Calculated properties

Ta-Ru-Cu compound Ta₃Ru₄Cu (Pmmm) / HSE06 (remark: without LO-TO splitting) / highest Γ-point phonon frequency: 238 cm⁻¹
HfNa₂Cl₂Br₄ (C2/m) / r²SCAN (remark: without LO-TO splitting) / highest Γ-point phonon frequency: 289 cm⁻¹
GeO2 (Pbca), on the lattice of TiO2 / PBEsol (remark: without LO-TO splitting) / highest Γ-point phonon frequency: 725 cm⁻¹ [measured: unstrained GeO2 (rutile-type, P42/mnm): highest zone-centre phonon 873 cm⁻¹ (300 K, micro-Raman spectroscopy)]
lithium mercury bromide (LiHgBr₃) (C2/m), ε_biax = +1% in the (001) plane, all other strains zero / rVV10 (remark: without LO-TO splitting) / highest Γ-point phonon frequency: 269 cm⁻¹
Ca2AuPd (P4/mmm) / HISS+SOC (remark: without LO-TO splitting) / highest Γ-point phonon frequency: 202 cm⁻¹
AuCs₄HCl₂ (P2/m) / MACE-MPA-0 (machine-learned potential) (remark: without LO-TO splitting) / highest Γ-point phonon frequency: 459 cm⁻¹
W4Ti2C3Si3 (P3m1) / PBEsol (remark: without LO-TO splitting) / highest Γ-point phonon frequency: 727 cm⁻¹
ClI (P2₁/c) / rVV10 (remark: without LO-TO splitting) / highest Γ-point phonon frequency: 276 cm⁻¹
monoclinic bismuth oxide, -0.8% equibiaxial strain in (001) / r²SCAN (remark: without LO-TO splitting) / highest Γ-point phonon frequency: 543 cm⁻¹
Sc-Ir-Ga compound Sc₂IrGa (Fm3̄m) / r²SCAN (remark: without LO-TO splitting) / highest Γ-point phonon frequency: 254 cm⁻¹
GaB3Sb3As (Pmm2) / r²SCAN (remark: without LO-TO splitting) / highest Γ-point phonon frequency: 609 cm⁻¹
Pd7Fe (Fm-3m) / PBEsol (remark: without LO-TO splitting) / highest Γ-point phonon frequency: 247 cm⁻¹
PtB₂O₄ (C2/c) / PBEsol (remark: without LO-TO splitting) / highest Γ-point phonon frequency: 1114 cm⁻¹
In3GaS3Se3 (R3) / r²SCAN (remark: without LO-TO splitting) / highest Γ-point phonon frequency: 287 cm⁻¹
L21 AlCo₂Cr / r²SCAN (remark: without LO-TO splitting) / highest Γ-point phonon frequency: 362 cm⁻¹
Ag2Ga2S3Te (C2), -0.75% biaxial strain in the (010) plane / HSE06 (remark: without LO-TO splitting) / highest Γ-point phonon frequency: 350 cm⁻¹
zinc tin telluride (Zn₃SnTe₄) (I4̄2m) / r²SCAN (remark: without LO-TO splitting) / highest Γ-point phonon frequency: 178 cm⁻¹
Cu-Ag-Sn compound Cu₂AgSn₂ (P3̄m1) / PET-OMAD-S (machine-learned potential) (remark: without LO-TO splitting) / highest Γ-point phonon frequency: 168 cm⁻¹
WMoSi₂C₄ (P3m1) / r²SCAN (remark: without LO-TO splitting) / highest Γ-point phonon frequency: 819 cm⁻¹
potassium tantalum ruthenium oxide (K₂TaRuO₆) (Fm3̄m) / PBEsol (remark: doubtful; without LO-TO splitting) / highest Γ-point phonon frequency: 863 cm⁻¹
Ba-Y compound Ba₃Y (P6̄m2) / HSE06 (remark: without LO-TO splitting) / highest Γ-point phonon frequency: 101 cm⁻¹
ZnIn2SnN4 (I-42m) / MACE-MPA-0+D3(BJ) (machine-learned potential) (remark: without LO-TO splitting) / highest Γ-point phonon frequency: 610 cm⁻¹
sodium lithium hafnium oxide (Na₂Li₂HfO₄) (C2/m) / MACE-MPA-0 (machine-learned potential) (remark: without LO-TO splitting) / highest Γ-point phonon frequency: 600 cm⁻¹
Zr₂Ta₂GeSi (P4mm) / PBEsol (remark: without LO-TO splitting) / highest Γ-point phonon frequency: 380 cm⁻¹
Zn₃Hg₂S₂Te₃ (R3m), -1% equibiaxial strain in (101̄0) / r²SCAN (remark: without LO-TO splitting) / highest Γ-point phonon frequency: 322 cm⁻¹
scandium copper yttrium oxide (ScCu₂YO₄) (P3̄m1) / PBEsol (remark: without LO-TO splitting) / highest Γ-point phonon frequency: 733 cm⁻¹
yttrium cobalt germanide (YCo₂Ge₂) (I4/mmm), +3% equibiaxial strain in (001) / HSE06 (remark: without LO-TO splitting) / highest Γ-point phonon frequency: 288 cm⁻¹
potassium iridium telluride (KIrTe₂) (P3̄m1) / optB88-vdW (remark: without LO-TO splitting) / highest Γ-point phonon frequency: 179 cm⁻¹
barium aluminum oxide (Ba₂Al₂O₅) (C2/m) / PBEsol (remark: without LO-TO splitting) / highest Γ-point phonon frequency: 718 cm⁻¹
Cd₃Mg₂S₄Te (R3m), lattice fixed to that of Mg₂Zn₃S₄Te / PBEsol (remark: without LO-TO splitting) / highest Γ-point phonon frequency: 461 cm⁻¹
Be₃CdS₂Te₂ (Pm) / PET-MAD-S 1.6 (machine-learned potential) (remark: without LO-TO splitting) / highest Γ-point phonon frequency: 570 cm⁻¹
InPS3 (C2/m) / HSE06+D3(BJ) (remark: without LO-TO splitting) / highest Γ-point phonon frequency: 460 cm⁻¹